At the SOGGA level, HfZrC2 in P-3m1 shows a density of states within about 0.4 eV of the Fermi level of 0.172 states/eV per atom and an energy relative to the P63/mmc order of 5.559 meV/atom.

According to SCAN, TaCdNO2 in P4mm has an electron effective mass of 0.33 m_e.

According to SCAN, cubic inverse perovskite Ca3GeO (remark: doubtful) has a median energy of the optical transitions of 2.238 eV.

At the r2SCAN+rVV10 level, VZrSe4 in P2/m shows a formation energy of -1.16 eV/atom.

According to r²SCAN, Hf2B3C in Imm2 (-3% axial strain in the [010] direction) has a longest distance from B to its first shell of neighbours of 1.803 Å and a mean transverse strain of 0.804 %.

At the r²SCAN level, Sc3GaO6 in R3 shows a median energy of the optical transitions of 8.537 eV.

At the PET-OMat-S (machine-learned potential) level, AuPTe in Cm (remark: doubtful: it relaxed to a cell whose proportions differ from the given one's by over 8%) shows a volume of 24.5 Å³/atom.

At the rVV10 level, anti-rutile Ti2N (ε_biax = -1.2% in the (100) plane) shows a volume of 12.4 Å³/atom. In experiments on unstrained Ti2N (P42/mnm), the volume is 12.37 Å³/atom (diffraction).

At the HSEsol level, NbRu2Zn in Fm-3m shows an elastic constant C44 of 122.6 GPa, a Poisson's ratio (Hill average) of 0.323, a longitudinal speed of sound in a polycrystal of 6.105 km/s, a transverse speed of sound in a polycrystal of 3.122 km/s and an elastic Debye temperature of 431.4 K.

At the SCAN0 level, TiZnBr6 in R-3 shows a theoretical smallest direct gap of 3.186 eV.

At the MACE-MPA-0 (machine-learned potential) level, YbH4P2 in I4_1/amd shows a lowest optical phonon at the zone centre (negative if imaginary) of -360.0 cm⁻¹.

According to GAM, Cu2RhIrMo4 in P4/mmm has a volume of 14.5 Å³/atom.

According to MACE-MPA-0 (machine-learned potential), InFe2Nb2 in P4/mbm has an elastic constant C44 of 75.98 GPa, a Poisson's ratio (Hill average) of 0.315, a longitudinal speed of sound in a polycrystal of 5.009 km/s, a transverse speed of sound in a polycrystal of 2.603 km/s and an elastic Debye temperature of 347.9 K.

According to PET-OMat-S (machine-learned potential), HfAg2Rb2Te4 in C2/m (ε_biax = +2% in the (001) plane) has an energy relative to the unstrained cell of 4.484 meV/atom and a mean in-plane stress, positive in tension of 1.094 GPa.

According to r2SCAN+D3(BJ)-ATM, C16H8Br8GaS4Se8 in C2/c has a volume of 19.0 Å³/atom. In the lab, it shows a volume of 19.03 Å³/atom (293 K, diffraction).

At the PBEsol level, GdFeO3-type TiLaO3 (+1.6% axial strain in the [001] direction) shows a density of states within about 0.4 eV of the Fermi level of 0.465 states/eV per atom, an energy relative to the unstrained cell of 1.508 meV/atom and a uniaxial stress, positive in tension of 2.628 GPa.

At the r2SCAN+rVV10 level, In8CuAgNi2 in P422 shows a theoretical band gap of 0.00 eV.

At the PBEsol level, Ti4CrMoPt2 in P4/mmm (remark: without LO-TO splitting) shows a highest zone-center phonon of 333 cm-1.

At the PBEsol level, Cs3Na2Cl3IBr in I-4m2 shows a volume of 40.4 Å³/atom.

According to LDA, Cr3Ir in Pm-3m has an elastic constant C44 of 176.8 GPa, a Poisson's ratio (Hill average) of 0.329, a longitudinal speed of sound in a polycrystal of 6.456 km/s, a transverse speed of sound in a polycrystal of 3.259 km/s and an elastic Debye temperature of 477.6 K. Experimentally, Cr3Ir (A15, Pm-3n) has a Debye temperature of 449 K.

According to r²SCAN, RbGeCl3 in Pmn2_1 has a theoretical smallest direct gap of 3.909 eV. When RbGeCl3 (P21/m) is measured, the optical gap is 3.9 eV (powder, UV-visible absorption edge).

At the SOGGA level, HfZnO3 in Amm2 shows a formation energy of -2.34 eV/atom.

At the LDA level, GaCuNi2 in P4/mmm shows a density of states within about 0.2 eV of the Fermi level of 0.280 states/eV per atom.

At the WC level, ZrB12 in Fm-3m (ε_biax = +2.4% in the (111) plane) shows a theoretical band gap of 0.00 eV. Experiment gives unstrained ZrB12 (Fm-3m) a band gap of 0 eV (a metal, no gap).